{"formula": "L10 IrNb", "xc": "PBEsol", "volume [Å³/atom]": 15.5, "measured": "volume = 15.67 Å³/atom (diffraction)"}
{"formula": "indium monophosphide", "xc": "PBE", "volume [Å³/atom]": 26.4, "measured": "volume = 25.27 Å³/atom (diffraction)"}